First-principles data

Q: What does r2SCAN give for AgMg₃Pd₅ (space group No. 193)?
A: The E_form is -0.51 eV/atom.

Task: estimate the r2SCAN+rVV10 result for C₁₄H₁₆N₂O₆S₂ (space group No. 14).
Answer: E_form -0.34 eV/atom

Task: estimate the r2SCAN result for F₂O₃TeZn₂ (space group No. 62).
Answer: E_form -1.82 eV/atom

Q: What does r2SCAN give for C₂RhSr (space group No. 76)?
A: The E_form is -0.14 eV/atom.

Task: estimate the r2SCAN result for CuTiF6 (space group I4/mmm).
Answer: E_form -2.96 eV/atom

Task: estimate the r2SCAN+rVV10 result for C₁₀H₁₄MnN₈O₂ (space group No. 2).
Answer: E_form -0.17 eV/atom

Q: What does r2SCAN give for Na₃O₅Ru (space group No. 152)?
A: The E_form is -1.40 eV/atom.

Task: estimate the r2SCAN result for Fe₆Si₆Y (space group No. 191).
Answer: E_form -0.35 eV/atom

Task: estimate the r2SCAN result for AuNb₅Ta₂ (space group No. 139).
Answer: E_form -0.04 eV/atom

Task: estimate the r2SCAN result for Ag2PF6 (space group C2/c).
Answer: E_form -2.14 eV/atom

Task: estimate the r2SCAN result for Ag₂Ba₅Pd (space group No. 15).
Answer: E_form -0.28 eV/atom

Q: What does r2SCAN+rVV10 give for BaHgK₂Sb₂ (space group No. 26)?
A: The E_form is -0.75 eV/atom.

Task: estimate the r2SCAN result for Fe₂GdGeP (space group No. 107).
Answer: E_form -0.64 eV/atom

Q: What does r2SCAN give for La₂MgO₆Si (space group No. 148)?
A: The E_form is -3.44 eV/atom.

Task: estimate the r2SCAN result for Au₇Sn₉Sr₄ (space group No. 115).
Answer: E_form -0.54 eV/atom

Q: What does r2SCAN give for Ce₃N₈Tb₅ (space group No. 166)?
A: The E_form is -1.84 eV/atom.

Q: What does r2SCAN give for Ce₂GaRh₂ (space group No. 2)?
A: The E_form is -0.83 eV/atom.

Q: What does r2SCAN give for Mg3InGa7 (space group Cmcm)?
A: The E_form is -0.03 eV/atom.

Task: estimate the r2SCAN result for AuGa₃Ge₂Sr₃ (space group No. 189).
Answer: E_form -0.57 eV/atom

Q: What does r2SCAN+rVV10 give for Br₃Cl₂HRb₆ (space group No. 12)?
A: The E_form is -1.78 eV/atom.

Task: estimate the r2SCAN result for ErGa₃ (space group No. 221).
Answer: E_form -0.55 eV/atom
When it is measured, the formation enthalpy is -206.4 kJ/mol, or -0.5348 eV/atom (high-temperature direct synthesis calorimetry).

Task: estimate the r2SCAN result for H₅LaRu (space group No. 11).
Answer: E_form -0.51 eV/atom

Q: What does r2SCAN+U+rVV10 give for Cl₈Co₂CsIn (space group No. 148)?
A: The E_form is -1.35 eV/atom.

Task: estimate the r2SCAN result for Al₃Mg₃PdSn₂ (space group No. 189).
Answer: E_form -0.29 eV/atom